{"formula": "ordered Si0.5Ge0.5", "sg": "C2/c", "case": "(001)-oriented surface, 8.3-Å-thick slab passivated with hydrogen", "xc": "DFT-PBEsol", "theoretical direct gap Eg,dir [eV]": 1.351}
{"formula": "LuAsS4", "sg": "I4_1/amd", "xc": "DFT-PBEsol", "cell volume per atom [Å³ per atom]": 23.2}
{"formula": "CdHg2STe2", "sg": "P3m1", "case": "(11-20) surface, 9.1 Å film", "xc": "DFT-HSE06", "theoretical direct gap Eg,dir [eV]": 1.561}
{"formula": "calcite LuBO3", "sg": "R-3c", "case": "boron-site germanium, 1 of 6 replaced", "xc": "PBE+D3(BJ)", "total spin moment ms of the cell [μB]": 1, "maximum local spin moment [μB]": 0.597}
{"formula": "Ti5C2N3", "sg": "C2/m", "xc": "DFT-r2SCAN", "formation energy from the elements [eV atom⁻¹]": -1.62}
{"formula": "L12 LaSn3", "sg": "Pm-3m", "case": "(111) surface, 10.9 Å film", "xc": "PW91", "remark": "doubtful", "average DOS within approximately ±0.2 eV of the Fermi level [states/eV per atom]": 0.687}
{"formula": "Si4C3Ge", "sg": "Cm", "case": "(010) surface, 8.1 Å film", "xc": "PBE+D3", "ionization potential [eV]": 4.77}
{"formula": "Ga2TeSe", "case": "sheet", "xc": "DFT-PBE", "lattice parameter a [Å]": 3.981, "average nearest-neighbour interatomic distance [Å]": 2.536, "thickness between the outermost atoms [Å]": 4.902, "average bond length from Ga to its 4 closest atoms [Å]": 2.569}
{"formula": "WS2", "sg": "P63/mmc", "case": "sheet, 2 layers", "xc": "DFT (LDA)", "ionization potential [eV]": 5.19, "experiment": "WS2 (R3m): ionisation energy 5.74 eV (film, 1 layer)"}
{"formula": "ThSi2", "sg": "I41/amd", "case": "(110) surface, 7.2 Å film", "xc": "DFT (LDA)", "vacuum work function [eV]": 3.97}
{"formula": "Hf2LaKO6", "sg": "Imm2", "case": "(100)-oriented surface, 11.7 Å thick", "xc": "HSEsol", "electron affinity (EA) [eV]": 1.70}
{"formula": "alpha-Ga2O3", "sg": "R-3c", "xc": "DFT-PBEsol", "cell volume per atom [Å³ per atom]": 9.7, "experiment": "Ga2O3 (C2/m): volume 10.44 Å³/atom (273 K, diffraction)"}